DFT results

[optB88-vdW] monoclinic PdS₄Sn (space group C2/m), bromine dopant on a sulfur site (next to 1 Pd and 2 Sn), 1 in 36: cell spin magnetic moment = 1 μB, maximum local spin moment = 0.319 μB
[PBEsol] monoclinic Al₄Np (space group C2/c), nickel dopant on an aluminum site (12-fold site), 1 in 24 (remark: not the ground state; doubtful): cell spin magnetic moment = 23.71 μB
[r2SCAN+rVV10] orthorhombic CoRhW (space group Imm2): net spin moment = 0.49 μ_B/atom
[r²SCAN] orthorhombic Ce₃Ge₄In₂La (space group Amm2): D(E) averaged from about 0.4 eV below to about 0.4 eV above E_F = 0.824 states/eV per atom, spin polarization near the Fermi level = 43.33 %, maximum local spin moment = 0.925 μB
[r²SCAN] Mg3RhAl3Si2 (space group P31m), neutral Rh-on-Si antisite, 54-atom cell (remark: doubtful): D(E) averaged from about 0.4 eV below to about 0.4 eV above E_F = 0.300 states/eV per atom
[HSE06+D3] MgCd2Cl6 (space group C2/m), sheet, 2 layers: VBM depth below vacuum = 8.90 eV
[PBEsol] orthorhombic B₄OsPu (space group Cmmm), neutral boron vacancy (site 3 of 3), 24-atom cell (remark: not the ground state): mean outward displacement of first-shell atoms from the defect site = -0.013 Å, largest host-atom relaxation distance = 0.135 Å
[PET-MAD-S 1.6 (machine-learned potential)] Pd3AgCu2 (space group P-3m1), neutral Ag vacancy, 54-atom cell, from the pure elements: E_f = 0.86 eV
[HSEsol] TiZnGa (space group P-6m2), (11-20) surface, 4.2 Å film: work function φ = 4.81 eV
[SevenNet-l3i5+D3(BJ) (machine-learned potential)] rhombohedral Cd₃InO₆Sc (space group R3m), zinc dopant on an indium site, 1 in 4: substitution energy = 2.01 eV
[HISS] monoclinic AsGaNa (space group C2/m), (001) surface plane, 21.3 Å film: theoretical bandgap energy = 1.02 eV
[WC] rhombohedral CaIPSr (space group R3m), lanthanum dopant on a calcium site, 1 in 7 (remark: doubtful): cell spin magnetic moment = 0.333 μB, maximum local spin moment = 0.022 μB
[HISS] monoclinic barium diazide (space group P2₁/m), (010) surface plane, 4.3 Å film: conduction band minimum below the vacuum level = 1.63 eV
[PBEsol] cubic GaMg₆O₈ (space group Fm-3m), neutral magnesium self-interstitial, 30-atom cell, from the pure elements: E_f = -7.98 eV
[HSE06] Sb2Se3, S substituting for Se (site 1 of 2) in a sheet, 1 in 18 (remark: doubtful: it includes the strain energy of another functional's geometry): substitution energy = -0.01 eV
[MACE-MPA-0 (machine-learned potential)] rhombohedral Al₂As₇GaIn₄ (space group R3m), neutral indium vacancy (site 3 of 4), 42-atom cell, from the pure elements: E_f = 2.04 eV
[r2SCAN+rVV10] NiHfAs2 (space group P4/nmm): formation energy from the elements = -0.72 eV atom⁻¹
[mBEEF] monoclinic Nb₂O₈TiZn (space group P2), neutral oxygen vacancy (site 2 of 4), 24-atom cell, from the pure elements (remark: doubtful: it includes the strain energy of another functional's geometry): E_f = 5.65 eV
[HSE06] tetragonal cadmium monosulfide (space group P4₂/mnm), (101) surface plane, 10.7 Å film: conduction band minimum below the vacuum level = 3.98 eV; vs observed: CdS (P63mc): electron affinity = 4.8 eV (single crystal, photoemission)
[HISS] tetragonal Al₂ScSi (space group I-4m2), (100) surface plane, 7.7 Å film: theoretical bandgap energy = 0.00 eV
[AM05] trigonal HgMgS₆Zn₄ (space group P3m1), neutral mercury on the zinc site (site 1 of 4), 36-atom cell, from the pure elements (remark: doubtful: it includes the strain energy of another functional's geometry): E_f = 0.95 eV
[HISS] rhombohedral CdSe₂Te₃Zn₄ (space group R3m), (11-20) surface plane, 4.2 Å film: theoretical bandgap energy = 3.49 eV
[PBEsol] monoclinic BaBr₂H (space group P2/m): formation energy from the elements = -1.80 eV atom⁻¹
[HISS] WNi2 (space group Immm), (110) surface, 8.5 Å film (remark: doubtful: it includes the strain energy of another functional's geometry): surface energy γ = 2.82 J/m^2